Calculated properties

Q: What does PBEsol give for trigonal Ga3Al3P2As4 (P3m1)?
A: The orientationally averaged effective hole mass (harmonic average) is 0.209 m0, the arithmetic mean of the Voigt and Reuss shear moduli is 42.51 GPa, the Young's modulus (Voigt–Reuss–Hill average) is 107.3 GPa, the C11 is 137.9 GPa and the C12 is 50.34 GPa.

Task: estimate the PBEsol result for rhombohedral Sn7S5SeTe (R3m).
Answer: C44 51.44 GPa, VRH Poisson's ratio 0.267, v_L (polycrystal) 4.203 km/s, transverse sound velocity v_t of the polycrystalline aggregate 2.370 km/s and Debye temperature Θ_D from the average sound velocity 268.5 K

Q: What does MACE-MPA-0 (machine-learned potential) give for orthorhombic Ag2HgSiTe4 (Pmn21)?
A: The lowest q = 0 optical phonon frequency ν_opt (minus sign if imaginary) is 24.65 cm⁻¹.

Task: estimate the PBEsol+SOC result for tetragonal ScTa2Ru3 (P4/mmm).
Answer: average DOS within approximately ±0.2 eV of the Fermi level 0.724 states/eV per atom

Q: What does LDA give for tetragonal CuAgMnSbS4 (I-4)?
A: The average DOS within approximately ±0.4 eV of the Fermi level is 0.324 states/eV per atom, the degree of spin polarisation around E_F is 47.32 % and the maximum site-projected spin moment is 3.778 μ_B.

Task: estimate the GFN1-xTB (tight binding) result for Sn2Ge7Si3 (P3m1) (+4.5% shear strain between [1-100] and [11-20]).
Answer: ΔE vs. the undeformed cell 3.201 meV/atom and tangential stress 0.966 GPa

Q: What does TPSSh give for trigonal MgCd3Hg2Te6 (P3m1) (uniaxial strain ε = +2.4% along [1-100])?
A: The theoretical band gap is 0.74 eV.

Task: estimate the PBEsol result for rhombohedral ordered Cd0.75Hg0.25S (R3m).
Answer: lowest q = 0 optical phonon frequency ν_opt (minus sign if imaginary) 24.91 cm⁻¹

Task: estimate the LDA result for MnCdZnO3 (P-3m1) (on the lattice of MgCdZnO3).
Answer: average DOS within approximately ±0.4 eV of the Fermi level 0.265 states/eV per atom, degree of spin polarisation around E_F 88.78 % and maximum site-projected spin moment 4.316 μ_B

Q: What does HSE03+SOC give for trigonal CaScNi2As2 (P-3m1) (in the CaYNi2As2 lattice)?
A: The average DOS within approximately ±0.2 eV of the Fermi level is 0.242 states/eV per atom.

Q: What does r2SCAN give for trigonal In5GaP5As (P3m1) ((11-20) biaxial strain, ε = -2%)?
A: The lowest q = 0 optical phonon frequency ν_opt (minus sign if imaginary) is 32.57 cm⁻¹.

Task: estimate the mBEEF result for IrSnTe4 (C2/m) (+4.5% uniaxial strain along [001]).
Answer: average DOS within approximately ±0.2 eV of the Fermi level 0.444 states/eV per atom

Task: estimate the r2SCAN+D3(BJ)-ATM+SOC result for tetragonal Pt4Pd3In (I4/mmm).
Answer: atomic volume 15.4 Å^3/atom

Q: What does PBEsol give for tetragonal WMo2Pt (P4/mmm)?
A: The average DOS within approximately ±0.2 eV of the Fermi level is 0.807 states/eV per atom, the average band velocity magnitude at E_F is 6.041 10⁵ m/s, the arithmetic mean of the Voigt and Reuss shear moduli is 130.2 GPa, the Young's modulus (Voigt–Reuss–Hill average) is 341.4 GPa, the C11 is 404.0 GPa and the C12 is 250.8 GPa.

Task: estimate the PBEsol result for CsRbBi2S4 (C2).
Answer: atomic volume 34.6 Å^3/atom

Q: What does r2SCAN+SOC give for tetragonal NbRhPtAg (I-4m2)?
A: The average DOS within approximately ±0.2 eV of the Fermi level is 0.413 states/eV per atom and the average band velocity magnitude at E_F is 5.615 10⁵ m/s.

Task: estimate the optB88-vdW result for orthorhombic GaAlIn2PAs3 (Pmm2).
Answer: atomic volume 26.0 Å^3/atom

Q: What does r2SCAN give for tetragonal In2SbBi (P-4m2)?
A: The bulk modulus is 40 GPa.

Task: estimate the HSE06 result for triclinic Bi2In2S5O (P1) (-2.25% (010) biaxial strain, out-of-plane dimension fixed).
Answer: theoretical E_g^dir 2.497 eV

Q: What does r2SCAN+rVV10 give for rhombohedral CaCd2Zn2Te5 (R3m) (uniaxial strain ε = -1.5% along [0001])?
A: The atomic volume is 33.3 Å^3/atom.

Q: What does rev-vdW-DF2 give for MoAs2 (Fd-3m)?
A: The atomic volume is 53.8 Å^3/atom.
Experimentally, MoAs2 (C2) has a volume of 16.77 Å³/atom (diffraction).

Task: estimate the GFN1-xTB (tight binding) result for trigonal MoSi3C4 (P3m1).
Answer: theoretical band gap 0.00 eV

Q: What does HSE06 give for tetragonal Cu2AlBSe4 (I-4) (uniaxial strain ε = +3% along [001])?
A: The lowest q = 0 optical phonon frequency ν_opt (minus sign if imaginary) is 69.39 cm⁻¹.

Task: estimate the HSE06 result for Mg2C3 (C2/m) (+3.6% uniaxial strain along [001]).
Answer: lattice parameter a 4.729 angstrom, b lattice parameter 4.639 angstrom, unit-cell edge length c 5.189 angstrom, density 2.568 g cm⁻³, mean nearest-neighbor separation 1.693 angstrom and shortest C nearest-neighbour distance 1.321 angstrom
Measurements on Mg2C3 (C2/m) find a = 4.831, b = 4.7 Å (synchrotron powder X-ray diffraction, on the paper's own axes). Measurements on unstrained Mg2C3 (β, monoclinic, C2/m) find a density of 2.58 g/cm³.